F (space group #87) by PET-MAD-S 1.6+D3(BJ) (machine-learned potential) -> mean atomic volume 15.3 Å^3/atom
LaAlSe2 (space group #8), at a pressure of 3 GPa by GGA-PBEsol -> threshold energy for strong absorption (10 per micrometer) 1.081 eV, reflectance at 589 nm 48.05 %, optical constant n at 589 nm 3.303, extinction coefficient κ (λ = 589 nm) 2.630, optical constant n at 193 nm 1.724, extinction coefficient κ (λ = 193 nm) 2.432
L21 Cu2MnSn, collinear uudd ordering by GGA-PBEsol -> ⟨d_NN⟩ 2.653 Å
Cs3AlF6 (space group I4/mmm) by HSE06 hybrid DFT -> mean atomic volume 20.9 Å^3/atom [lab value: Cs3AlF6 (Fm-3m): volume 20.26 Å³/atom (diffraction)]
ordered KPt2Se0.5S2.5 (space group #8) by r2SCANh -> calculated direct band gap 2.011 eV
Ba4AsS3 (space group Pm-3m), +3.6% biaxial strain in the (111) plane by r2SCAN meta-GGA (remark: doubtful) -> strain energy 16.19 meV atom⁻¹
Ta4RhNi (space group I422) by HSE12s -> average DOS within approximately ±0.2 eV of the Fermi level 0.642 states/eV per atom
HfZrCoSi2 (space group #119) by DFT-LDA -> bulk elastic modulus 158 GPa
Hf2SnS3Se3 (space group #156) by DFT-LDA (remark: doubtful: the gap is so narrow that the bands may be crossed or inverted) -> calculated band-gap energy 0.12 eV
Fe5Co5PtNi (space group Imm2) by GGA-PBEsol -> ΔE_f -0.02 eV per atom
FeNiSn (space group #216) by GGA-PBEsol -> Debye temperature (elastic) 300.5 K
Ca2La2CuAgO8 (space group #38), constrained to the Ba2La2CuAgO8 lattice by BEEF-vdW -> calculated band-gap energy 0.00 eV
PbCdSe2 (space group #156), at a pressure of 8 GPa by HSE06 hybrid DFT -> lattice parameter along the a axis 4.089 Å, lattice parameter c 23.77 Å, density 6.914 g/cm^3, ⟨d_NN⟩ 2.648 Å, distance from cadmium to the closest atom in its first coordination shell 2.530 Å, maximum first-shell bond length around cadmium 2.580 Å
Na3TaF8 (space group #15), (100)-plane biaxial strain: -2% by r2SCAN meta-GGA -> maximum first-shell bond length around fluorine 2.511 Å, ε_⊥ (normal to the (100) plane) 1.491 %
In2GeS4 (space group I-4m2) by GGA-PBEsol -> average DOS within approximately ±0.2 eV of the Fermi level 0.172 states/eV per atom
TaMnIrNi (space group #47) by r2SCAN meta-GGA (remark: doubtful) -> bulk elastic modulus 224 GPa